Computed values

## ZnAl₂TaS₆ (Cm)
r2SCAN+rVV10 results
V/N: 18.4 A^3/atom

## HgZnAs4 (P1)
r2SCAN+rVV10 results
V/N: 24.9 A^3/atom

## Sc3AsSe6 (C2221)
r2SCAN+rVV10 results
V/N: 24.5 A^3/atom

## Ru₂P₂Se (P-3m1)
r2SCAN+rVV10 results
V/N: 15.9 A^3/atom

## Rh₆SbTe₁₅ (R3)
DFT-r2SCAN results
V/N: 25.0 A^3/atom

## MnCrTh₂S₆ (P2₁/c)
DFT-r2SCAN results
V/N: 20.9 A^3/atom

## Mg₆Bi₃As (R-3)
DFT-r2SCAN results
V/N: 29.5 A^3/atom

## ReCoCu₂AuGe (P31m)
DFT-r2SCAN results
V/N: 13.8 A^3/atom

## La₂V₅Sb₃ (R-3m)
r2SCAN+rVV10 results
V/N: 22.2 A^3/atom

## TiNb₂Fe₂Co₂Zn (P-4m2)
DFT-r2SCAN results
V/N: 13.5 A^3/atom

## CaTcO3 (Pnma)
DFT-r2SCAN results
V/N: 11.6 A^3/atom
measured: volume 11.53 Å³/atom (4 K, diffraction)

## BaS2 (C2/c)
HSEsol results
V/N: 28.5 A^3/atom
measured: volume 29.04 Å³/atom (diffraction)

## Fe₄AlGeSi₃ (P4mm)
DFT-r2SCAN results
V/N: 11.4 A^3/atom

## SrRhAl (P2₁3)
DFT-r2SCAN results
V/N: 24.4 A^3/atom

## MgSiO3 (Pmma)
DFT-r2SCAN results
V/N: 11.1 A^3/atom
measured: MgSiO3 (Pbca): volume 10.41 Å³/atom (diffraction)

## Ca₄TiO₅ (R-3m)
DFT-r2SCAN results
V/N: 12.9 A^3/atom